CoNiCu$_5$ [C2/c, monoclinic] by PBEsol -> D$_{calc}$ 9.357 g/cm³, mean nearest-neighbour distance 2.477 Å, a-axis length 4.339 Å, b-axis lattice constant 17.50 Å, cell length c 4.340 Å, β angle of the conventional unit cell 110.3 deg
Cs$_3$Cl$_2$Br [P$\bar{3}$m1, trigonal], point defect Se$_{Br}$, 1-in-4 replacement by r2SCAN -> net spin magnetisation per cell 1 μB
SrRu$_2$O$_6$ [P$\bar{3}$1m, trigonal], point defect Ni$_{Ru}$, 1-in-6 replacement by HSE06 -> calculated E$_{gap}$ (HOMO-LUMO) 0.000 eV
WMoRh2Co4 [Amm2], neutral W vacancy, 32-atom cell, from the pure elements by SevenNet-l3i5 (machine-learned potential) -> defect formation enthalpy ΔH$_f$ 1.89 eV
Ti3Rh2Pd [P4/mmm], (110) surface, 8.2 Å film by MS1 (remark: doubtful: it includes the strain energy of another functional's geometry) -> surface energy σ 1.96 J/m2
Ag$_2$Au$_2$GeSb$_3$ [P4/mmm, tetragonal] by r2SCAN -> DOS near E$_F$ (about ±0.4 eV) 0.465 states/eV per atom
CdI2 [P-3m1] by HSE06+D3 -> calculated lowest direct bandgap 3.424 eV [experiment: CdI2 (P63mc): smallest direct gap 3.8 eV (at an unstated temperature, by optical reflectivity, on a single crystal)]
Sc$_5$SnBi$_4$ [I4/m, tetragonal], point defect Ag$_{Bi}$, 1-in-12 replacement by LDA (remark: doubtful: it includes the strain energy of another functional's geometry) -> substitution energy 1.92 eV